{"compound": "B33 NiTi", "system": "biaxially strained by -0.5% in the (001) plane", "experimental value": "unstrained NiTi (P21/m): volume 13.73 Å³/atom (diffraction)", "method": "r2SCAN+rVV10", "volume per atom [Å³/atom]": 13.3}
{"compound": "LaHfNbO6", "space_group": "P-31c", "method": "HSE06", "computed bandgap energy [eV]": 5.39}
{"compound": "CdAlGaSe3Te", "space_group": "P1", "system": "biaxially strained by +1.5% in the (100) plane", "method": "LDA", "volume per atom [Å³/atom]": 26.7}
{"compound": "indium gallium aluminum antimonide (InGaAl2Sb4)", "space_group": "P-4m2", "method": "r2SCAN", "remark": "without LO-TO splitting", "top zone-centre optical mode [cm^-1]": 328}
{"compound": "GaAl2P2As", "space_group": "P3m1", "system": "+2.25% biaxial strain in the (0001) plane", "method": "TASK", "computed bandgap energy [eV]": 2.22}
{"compound": "Mg-Ag-Cu compound MgAg2Cu", "space_group": "I4/mmm", "system": "biaxially strained by +1.2% in the (110) plane", "method": "PBEsol", "lowest zone-center optical phonon frequency (negative if imaginary) [cm^-1]": 89.47}
{"compound": "sodium scandium manganese chloride (NaScMnCl6)", "space_group": "P312", "method": "PBEsol", "lowest zone-center optical phonon frequency (negative if imaginary) [cm^-1]": 66.61}
{"compound": "iron silicide (FeSi2)", "space_group": "I4/mcm", "method": "r2SCAN+rVV10", "remark": "not the ground state", "average DOS within approximately ±0.2 eV of the Fermi level [states/eV per atom]": 0.292, "degree of spin polarisation around E_F [%]": -10.54, "maximum local spin moment [Bohr magnetons]": 1.347}
{"compound": "Sn2HfGeN4", "space_group": "Cm", "method": "HSE06", "E_form [eV atom⁻¹]": -0.29}
{"compound": "L10 VIr", "space_group": "P4/mmm", "system": "shear strain of +3.6% between the [110] and [001] directions", "method": "r2SCAN", "average DOS within approximately ±0.2 eV of the Fermi level [states/eV per atom]": 1.035, "average Fermi velocity [10⁵ m/s]": 4.545, "E_strain [meV/atom]": 8.885, "stress in shear [GPa]": 5.686}
{"compound": "CaWO4", "space_group": "P2/c", "experimental value": "CaWO4 (I41/a): refractive index 1.94 (at 420 nm)", "method": "G0W0+BSE", "binding energy of the lowest Q = 0 exciton [eV]": 1.594, "first bright exciton energy E_X [eV]": 4.940, "refractive index at 589 nm including excitonic effects": 1.996}
{"compound": "Ba-Pt-Au compound BaPt2Au4", "space_group": "I4/mmm", "method": "MACE-MPA-0 (machine-learned potential)", "bulk modulus K [GPa]": 114}